Computed values

1. Cu2GeS2Te(1 0 0) surface (Imm2, no. 44), 3.9 Å film: HSE06 hybrid DFT calculated minimum direct energy gap 1.405 eV
2. orthorhombic CaTiO3: HSEsol calculated minimum direct energy gap 3.765 eV; vs measured: smallest direct gap = 3.5 eV (orthorhombic perovskite, Gamma-Gamma, approximate)
3. Cd2ZnS2Te(0 1 0) surface (Imm2, no. 44), 6.3 Å film: SG4 calculated minimum direct energy gap 1.042 eV
4. Hg3STe2(1 0 0) surface (I-4m2, no. 119), 4.5 Å film: TASK calculated minimum direct energy gap 1.376 eV
5. WMo2S6 (Cm, no. 8), nanosheet, 2 layers: HSE06+D3(BJ) calculated minimum direct energy gap 1.648 eV, harmonic mean of the directional hole effective masses 1.096 m_0
6. MgCd2Te3(0 1 0) surface (Cc, no. 9), 20.6 Å film: HSE06 hybrid DFT calculated minimum direct energy gap 2.290 eV
7. KLi2LuSb2(11-20) surface (P-3m1, no. 164), 11.5 Å film: HSEsol calculated minimum direct energy gap 1.596 eV
8. CsAuSe2S (C2/c, no. 15): HSE06 hybrid DFT calculated minimum direct energy gap 2.584 eV
9. Ba3In2Bi4, thin (010)-oriented layer, about 7 Å thick (on the ordered crystal's own axes), with Al for the outermost In: HSE12s calculated minimum direct energy gap 0.562 eV
10. KH2N (P2_12_12, no. 18): HSE12s calculated minimum direct energy gap 3.980 eV
11. Te2As2S (P-1, no. 2): HISS calculated minimum direct energy gap 0.640 eV
12. CdSe(1 0 0) surface (Pmmn, no. 59), 10.8 Å film: HSE06 hybrid DFT calculated minimum direct energy gap 2.148 eV; vs measured: bulk CdSe (P63mc): band gap = 1.7 eV (300 K)
13. GaI2(1 0 0) surface (C2, no. 5), 8.2 Å film: r²SCAN+rVV10 calculated minimum direct energy gap 2.978 eV
14. Pb2CdSeTe2(11-20) surface (P3m1, no. 156), 4.4 Å film: HSE06 hybrid DFT calculated minimum direct energy gap 2.041 eV
15. TiSi2C3(1 0 0) surface (Imm2, no. 44), 9.4 Å film: optB86b-vdW calculated minimum direct energy gap 0.975 eV
16. BaInAlTe4(1 0 1) surface (P4/nbm, no. 125), 8.1 Å film: HISS+SOC calculated minimum direct energy gap 2.163 eV
17. AgHg2InS4(0 1 0) surface (Cm, no. 8), 10.3 Å film: HSEsol calculated minimum direct energy gap 1.713 eV
18. Ca2BN2F(0 0 1) surface (Pnma, no. 62), 9.9 Å film: DFT (PBEsol) calculated minimum direct energy gap 2.578 eV
19. AgSbS2(1 0 0) surface (Pnma, no. 62), 6.2 Å film: HISS calculated minimum direct energy gap 1.249 eV; vs measured: bulk AgSbS2 (miargyrite, monoclinic, Cc): band gap = 1.72 eV (powder, diffuse reflectance spectroscopy)
20. AgInSe2(0 1 0) surface (Pna2_1, no. 33), 17.1 Å film: HSE06 hybrid DFT calculated minimum direct energy gap 1.540 eV; vs measured: bulk AgInSe2 (I-42d): band gap = 1.2 eV
21. InSbSSe2 (P3m1, no. 156), nanosheet, 1 layer: HSEsol calculated minimum direct energy gap 1.724 eV, harmonic mean of the directional hole effective masses 0.376 m_0
22. InAl4P5(1 0 0) surface (I-4, no. 82), 8.8 Å film: HISS calculated minimum direct energy gap 1.317 eV
23. PbTe2 (Pa-3, no. 205): HSE06 hybrid DFT calculated minimum direct energy gap 1.151 eV
24. PdSe6I2 (P-1, no. 2): r²SCAN+D3(BJ)-ATM calculated minimum direct energy gap 0.794 eV